We ran r2SCAN on ordered Si0.5Ge0.3Sn0.2 (space group R3m, no. 160) and found that its DOS near EF (about ±0.2 eV) is 0.039 states/eV per atom.

We ran PBEsol on Ti2PtPd (space group Cmmm) and found that its DOS near EF (about ±0.2 eV) is 1.067 states/eV per atom, its mean Fermi velocity ⟨vF⟩ is 3.789 10⁵ m/s, its G_VRH is 77.63 GPa, its polycrystalline Young's modulus (Hill) is 205.9 GPa, its free-carrier plasma energy averaged over all directions is 5.868 eV and its orientation-averaged ρλ product is 6.536 10⁻¹⁶ Ω m².

We ran HSE06 on GaCo (space group P213, no. 198) and found that its DOS near EF (about ±0.2 eV) is 0.378 states/eV per atom, its spin polarisation near the Fermi level is -37.99 % and its highest spin magnetic moment among all atomic sites is 1.688 μB.

When AgCuSi (space group F-43m) is calculated with r2SCAN, the DOS near EF (about ±0.2 eV) is 0.366 states/eV per atom, the mean Fermi velocity ⟨vF⟩ is 11.16 10⁵ m/s, the free-carrier plasma energy averaged over all directions is 8.786 eV and the orientation-averaged ρλ product is 7.306 10⁻¹⁶ Ω m².

We ran HSE06 on θ-TaN (space group P-6m2) (+0.75% biaxial strain in the (10-10) plane) and found that its DOS near EF (about ±0.2 eV) is 0.017 states/eV per atom, its strain energy is 3.211 meV/atom and its ⟨σ∥⟩ (tension positive) is 6.258 GPa.

When Co2Si (space group P63/mmc) is calculated with HSE06, the DOS near EF (about ±0.2 eV) is 0.381 states/eV per atom.

We ran r2SCAN+SOC on Ni5Zr (space group Cmmm, no. 65) (uniaxial [010] strain of +0.8%) and found that its DOS near EF (about ±0.2 eV) is 0.997 states/eV per atom, its strain energy is 0.337 meV/atom and its stress along the uniaxial loading direction (positive for tension) is 0.987 GPa.

We ran WC on Y2SiS (space group R-3m, no. 166) and found that its DOS near EF (about ±0.2 eV) is 0.297 states/eV per atom and its mean Fermi velocity ⟨vF⟩ is 4.264 10⁵ m/s.

We ran PBEsol on T′-PdLa2O4 (at the lattice parameters of La2CuO4) and found that its DOS near EF (about ±0.2 eV) is 0.450 states/eV per atom.

When CuRu2 (space group I4/mmm, no. 139) is calculated with WC, the DOS near EF (about ±0.2 eV) is 0.746 states/eV per atom and the mean Fermi velocity ⟨vF⟩ is 4.961 10⁵ m/s.

When Rh2Ru4TiTa (space group P4/mmm, no. 123) is calculated with r2SCAN, the DOS near EF (about ±0.2 eV) is 1.009 states/eV per atom.

When Mo5Nb3 (space group Fmmm, no. 69) is calculated with HSEsol, the DOS near EF (about ±0.2 eV) is 0.370 states/eV per atom.

We ran r2SCAN+SOC on Ga2InGe (space group R-3m, no. 166) and found that its DOS near EF (about ±0.2 eV) is 0.415 states/eV per atom and its mean Fermi velocity ⟨vF⟩ is 11.31 10⁵ m/s.

When Hf3Fe2Ni (space group P4/mmm) (+3% uniaxial strain along [100]) is calculated with r2SCAN, the DOS near EF (about ±0.2 eV) is 0.828 states/eV per atom and the stress along the uniaxial loading direction (positive for tension) is 6.520 GPa.

When MoS3 (space group Imma, no. 74) (ε_biax = +1% in the (001) plane) is calculated with HSE06, the DOS near EF (about ±0.2 eV) is 0.511 states/eV per atom, the strain energy is 2.205 meV/atom and the ⟨σ∥⟩ (tension positive) is 1.993 GPa.

When Ga4Pt3Ca (space group P4/mmm, no. 123) (at the lattice parameters of SrPt3Ga4) is calculated with N12, the DOS near EF (about ±0.2 eV) is 0.425 states/eV per atom.

We ran PBEsol+SOC on Mn2AlB2 MAB phase (space group Cmmm) and found that its DOS near EF (about ±0.2 eV) is 0.544 states/eV per atom, its highest spin magnetic moment among all atomic sites is 0.420 μB and its magnitude of the largest atomic orbital magnetic moment is 0.001 μB. When it is measured, the ordered moment is 0.71 μB (for Mn, 1.6 K, neutron powder diffraction).

We ran MS-B86bl on ZrY2N3 (space group P-3m1, no. 164) (under 4 GPa) and found that its DOS near EF (about ±0.2 eV) is 0.181 states/eV per atom.

We ran rMS-RPBEl on In4BSb5 (space group Imm2, no. 44) (ε_biax = +1% in the (001) plane) and found that its DOS near EF (about ±0.2 eV) is 0.046 states/eV per atom.

When Sc2Ir (space group I4/mmm) is calculated with r2SCAN+D3(BJ)+SOC, the DOS near EF (about ±0.2 eV) is 0.773 states/eV per atom and the mean Fermi velocity ⟨vF⟩ is 3.462 10⁵ m/s.

When HfCu (space group P4/nmm) (on the lattice of HfPd) is calculated with r2SCAN, the DOS near EF (about ±0.2 eV) is 0.539 states/eV per atom and the mean Fermi velocity ⟨vF⟩ is 4.408 10⁵ m/s.

We ran AM05 on orthorhombic NiGe and found that its DOS near EF (about ±0.2 eV) is 0.297 states/eV per atom.

We ran optB88-vdW on HfTe (space group P-6m2) and found that its DOS near EF (about ±0.2 eV) is 0.135 states/eV per atom.

We ran HSE06 on VPSe (space group Immm, no. 71) (at the lattice parameters of NbPSe) and found that its DOS near EF (about ±0.2 eV) is 0.260 states/eV per atom, its spin polarisation near the Fermi level is 50.41 % and its highest spin magnetic moment among all atomic sites is 1.601 μB.

We ran PBEsol+D3(BJ) on Sr3CuAg2As3 (space group R32) (-3% biaxial strain in the (10-10) plane, other dimensions held) and found that its DOS near EF (about ±0.2 eV) is 0.188 states/eV per atom.

We ran LDA (VWN) on CuTa2CS2 (space group P3m1, no. 156) and found that its DOS near EF (about ±0.2 eV) is 0.223 states/eV per atom.

We ran WC on CuIrMoV (space group Pmmm, no. 47) and found that its DOS near EF (about ±0.2 eV) is 0.684 states/eV per atom and its mean Fermi velocity ⟨vF⟩ is 4.193 10⁵ m/s.

When BiCu3S4 (space group P-43m, no. 215) is calculated with PBEsol, the DOS near EF (about ±0.2 eV) is 0.601 states/eV per atom, the G_VRH is 16.20 GPa, the polycrystalline Young's modulus (Hill) is 45.50 GPa, the C11 is 97.79 GPa, the C12 is 69.67 GPa and the C44 is 17.81 GPa.

When YAsTe (space group P4/nmm) is calculated with AM05, the DOS near EF (about ±0.2 eV) is 0.352 states/eV per atom.

When LaYAuZn (space group F-43m) is calculated with LDA, the DOS near EF (about ±0.2 eV) is 0.887 states/eV per atom and the mean Fermi velocity ⟨vF⟩ is 3.838 10⁵ m/s.

We ran TM on ordered RuGe0.2Si0.8 (space group P4/mmm, no. 123) and found that its DOS near EF (about ±0.2 eV) is 0.103 states/eV per atom.

We ran PBEsol on beta-Sn (ε_biax = -1% in the (110) plane) and found that its DOS near EF (about ±0.2 eV) is 0.462 states/eV per atom, its mean Fermi velocity ⟨vF⟩ is 12.96 10⁵ m/s, its free-carrier plasma energy averaged over all directions is 9.181 eV, its orientation-averaged ρλ product is 8.308 10⁻¹⁶ Ω m², its strain energy is 1.790 meV/atom and its ⟨σ∥⟩ (tension positive) is -1.080 GPa.